Task: estimate the r2SCAN+D4 result for triclinic Si2H4O(OH)Cl in P1, no. 1.
Answer: formation energy -1.0 eV per atom

Q: What does DFT-HSE06 give for Mn5O8 in C2/m?
A: The band gap by HSE06 is 2.45 eV.

Task: estimate the DFT-PBE result for monoclinic Cs2Ba2Cr3F12 in C2/m, no. 12.
Answer: volume 18 Å³ per atom

Q: What does DFT-r2SCAN give for trigonal CaZn2P2 in P-3m1, no. 164?
A: The formation energy is -0.9 eV per atom.

Task: estimate the DFT-r2SCAN result for orthorhombic Ti2MnSi6 in C222, no. 21.
Answer: volume 13 Å³ per atom

Q: What does r2SCAN+rVV10 give for chalcopyrite silver aluminium telluride?
A: The net magnetic moment is 0.0 μB per atom.

Task: estimate the DFT-PBE result for cubic CuZr4Se8 in F-43m, no. 216.
Answer: net magnetic moment 0.0 μB per atom

Task: estimate the DFT-PBE result for rhombohedral SiBO3 in R-3c, no. 167.
Answer: volume 9 Å³ per atom

Q: What does r2SCAN+rVV10 give for K4NaTe3 in I4/m?
A: The net magnetic moment is 0.0 μB per atom.

Q: What does r2SCAN+U+rVV10 give for orthorhombic Mn2CrI6 in Pnnm, no. 58?
A: The largest altermagnetic splitting is 0.37 eV, the mean altermagnetic splitting is 0.050 eV and the lead of the best altermagnetic order over the best other is 5.0 meV per magnetic atom.

Q: What does a learned potential, which relaxed it where DFT didn't give for orthorhombic BaCo2AsN in Cmcm, no. 63?
A: The volume, as a learned potential alone relaxes it is 15.85 Å³ per atom, the formation energy, as a learned potential alone relaxes it is -0.405 eV per atom and the energy above rivals, as a learned potential alone relaxes it is 122 meV per atom.

Experiment gives Fe2TiO4 (ulvöspinel, Fd-3m) a saturation moment per atom of 0.029 μB (in a saturating field, approximate; weak net moment of a nominal antiferromagnet).
Task: estimate the r2SCAN+U result for inverse spinel iron orthotitanate in Imma, no. 74.
Answer: net magnetic moment 0.0 μB per atom

Task: estimate the DFT-HSE06 result for trigonal Li2MgS2 in P3m1, no. 156.
Answer: volume 18 Å³ per atom

Task: estimate the r2SCAN+rVV10 result for monoclinic rhodium diantimonide (RhSb2) in P2_1/c, no. 14 (NSP calculation).
Answer: computed least direct gap 0.17 eV

Task: estimate the DFT-PBE result for NiFeP2S2 in P21.
Answer: volume 14 Å³ per atom

Q: What does r2SCAN+rVV10 give for monoclinic RbBa2LaTe4 in P2_1/m, no. 11?
A: The density is 5.01 g/cm³, the energy above competing phases is 58 meV/atom and the cohesive energy is 4.31 eV/atom.

Q: What does r2SCAN+U give for Ruddlesden-Popper Sr3Fe2O6 in I4/mmm?
A: The volume is 14 Å³ per atom.

Task: estimate the DFT-r2SCAN result for tetragonal BaCaTa2O6 in P4/mmm, no. 123.
Answer: formation energy -3.1 eV per atom

Task: estimate the DFT-r2SCAN result for MnFe6As in I4/mmm.
Answer: net magnetic moment 2.3 μB per atom

Experiment gives BaNiO2 (Cmcm) a volume of 15.66 Å³/atom (diffraction).
Task: estimate the r2SCAN+U result for BaNiO2 in P3121.
Answer: volume 17 Å³ per atom

Task: estimate the r2SCAN+rVV10 result for trigonal EuB2O3F2 in P31m, no. 157.
Answer: formation energy -3.2 eV per atom

As measured, LiTaO3 (R3c) has a volume of 10.57 Å³/atom (293 K, diffraction).
Q: What does DFT-PBE give for ilmenite-type lithium tantalate in R-3, no. 148?
A: The volume is 12 Å³ per atom.

In the lab, CrB (Cmcm) shows a density of 6.05 g/cm³ (orthorhombic (ξ), pycnometry).
Task: estimate the DFT-r2SCAN result for orthorhombic chromium monoboride (CrB) in Cmcm, no. 63.
Answer: density 6.32 g/cm³, cohesive energy 5.25 eV/atom and states at Fermi level 0.609 per eV per atom

Task: estimate the r2SCAN+rVV10 result for orthorhombic RbVSe2 in Fddd, no. 70.
Answer: density 4.04 g/cm³, energy above competing phases 64 meV/atom and cohesive energy 3.93 eV/atom